DFT (r2SCAN) predicts that Ba<sub>8</sub>CaTe<sub>3</sub>O<sub>18</sub> (P-3) has a calculated band gap E<sub>g</sub> of 4.21 eV.
hybrid DFT (HSE06) predicts that K<sub>2</sub>LiCoF<sub>6</sub> (potassium lithium cobalt fluoride) (Fm-3m) has a calculated band gap E<sub>g</sub> of 5.22 eV.
hybrid DFT (HSE06) predicts that KWSbO<sub>6</sub> (Imma) has a calculated band gap E<sub>g</sub> of 4.32 eV.
hybrid DFT (HSE06) predicts that GaAlO<sub>3</sub> (gallium aluminum oxide) (R32) has a calculated band gap E<sub>g</sub> of 6.06 eV. Experimentally, GaAlO3 (alloy, R-3c) has a band gap of 6.45 eV (film, XPS energy-loss onset).
GW (G0W0 from r2SCAN) gives Ba(ClO<sub>2</sub>)<sub>2</sub> (Imm2) a calculated band gap E<sub>g</sub> of 5.11 eV.
hybrid DFT (HSE06) predicts that BiRhS (P213) has a calculated band gap E<sub>g</sub> of 0.95 eV.
hybrid DFT (HSE06) gives half-Heusler TiIrSb a calculated band gap E<sub>g</sub> of 1.69 eV. In the lab, it shows an optical gap of 2.4 eV (diffuse reflectance).
DFT (r2SCAN) gives LaPt intermetallic (R-3) (non-spin-polarized) a calculated band gap E<sub>g</sub> of 0.00 eV. Experiment gives LaPt (Cmcm) a band gap of 0 eV (a metal, no gap).
hybrid DFT (HSE06) gives sulvanite Cu<sub>3</sub>NbTe<sub>4</sub> (P-43m) a calculated band gap E<sub>g</sub> of 1.58 eV.
DFT (r2SCAN) predicts that Ni3PtBe4 (Im-3m) has a calculated band gap E<sub>g</sub> of 0.00 eV.
hybrid DFT (HSE06) predicts that AuScO2 (P63/mmc) has a calculated band gap E<sub>g</sub> of 2.97 eV.
HSE06+D3 predicts that ScHBrCl (Cmc2<sub>1</sub>) has a calculated band gap E<sub>g</sub> of 3.82 eV.
hybrid DFT (HSE06) predicts that Co<sub>2</sub>O<sub>3</sub> (cobalt oxide) (R-3c) has a calculated band gap E<sub>g</sub> of 3.64 eV. Experiment gives Co2O3 (phase not stated) a band gap of 1.8 eV (approximate value).
DFT (r2SCAN) gives ScGaSeS<sub>2</sub> (Pmn2<sub>1</sub>) a calculated band gap E<sub>g</sub> of 2.10 eV.
hybrid DFT (HSE06) gives Ge<sub>2</sub>BrCl<sub>3</sub> (P2<sub>1</sub>/m) a calculated band gap E<sub>g</sub> of 3.41 eV.
DFT (r2SCAN) predicts that GeF<sub>2</sub> (P2<sub>1</sub>2<sub>1</sub>2<sub>1</sub>) has a calculated band gap E<sub>g</sub> of 4.51 eV.